Calculated properties

BaSeF (C2/m, monoclinic)
functional: r2SCAN meta-GGA
volume: 24.6 Å³ per atom

MgIn2SnAs4 (I-42m)
functional: r2SCAN+rVV10
lattice thermal conductivity in its best direction at 300 K by the Boltzmann equation in r2SCAN: 12.69 W/(m K)

(0001)-oriented Sn3Te4 surface (R-3m, rhombohedral)
functional: r2SCAN+rVV10
work function: 4.98 eV

Ca2GeVO6 (P21/c, monoclinic)
functional: r2SCAN+U
volume: 10.6 Å³ per atom

Mn7C3 (Pnma, orthorhombic)
functional: r2SCAN meta-GGA
depth of absorption at 30.4 nm by TDDFT: 23.3 nm
depth of absorption at 58.4 nm by TDDFT: 6.9 nm
reflectance at 30.4 nm by TDDFT: 0.65 %
reflectance at 58.4 nm by TDDFT: 18.1 %

K2Cu2ThS4 (C2/m)
functional: DD-r2SCANH with spin-orbit coupling
calculated band gap: 2.45 eV
lab value: band gap 2.17 eV (optical measurement)

V2NaO4 (Pmmn, orthorhombic)
functional: HSE06 hybrid DFT
calculated band gap: 1.75 eV

GaCo3Zr3 (Cmcm, orthorhombic)
functional: r2SCAN meta-GGA
spread of the superconducting gap over the Fermi surface in r2SCAN: 34 %
coherence length without defects in r2SCAN: 298 nm
London penetration depth without defects: 71 nm
product of λ and the phonons' mean square energy in r2SCAN: 163 meV²
logarithmic mean energy of the phonons that couple in r2SCAN: 15.8 meV

BiNiMg4 (C2/c, monoclinic)
functional: r2SCAN meta-GGA
formation energy: -0.15 eV per atom

WMgSrBaO6 (F-43m, cubic)
functional: HSE06 hybrid DFT
calculated band gap: 4.33 eV

Ti3ScN4 (Pm-3m, cubic)
functional: phonons alone in PBEsol, at 300 K
mean free path of electrons at 300 K: 4.9 nm

(201)-oriented selenium dioxide surface (P42/mbc, tetragonal)
functional: r2SCAN+rVV10
ionization energy: 7.81 eV

NiSm2As2 (P63/mmc, hexagonal)
functional: r2SCAN meta-GGA
phonon-limited resistivity at 300 K along the best direction in r2SCAN: 48.42 μΩ cm

Fe2Zr3Si3 (Cmcm, orthorhombic)
functional: r2SCAN meta-GGA
remark: the magnetic order is undecided
largest atomic moment: 2.05 μB
magnetisation: 0.00 T
size of the spin polarisation at Fermi level: 0.00 %
lead of parallel spins over the best other order: -2 meV per magnetic atom

InScTe3 (Cmc21, orthorhombic)
functional: MPB, on r2SCAN with the gap of HSE06
remark: the shortest wavelength that was tried
shortest wavelength at which a waveguide's dispersion is anomalous: 1077 nm

La5Sb4S (I4/m, tetragonal)
functional: r2SCAN+rVV10
density: 6.12 g/cm³
energy above competing phases: 22 meV/atom
cohesive energy: 5.23 eV/atom
states at Fermi level: 0.26 per eV per atom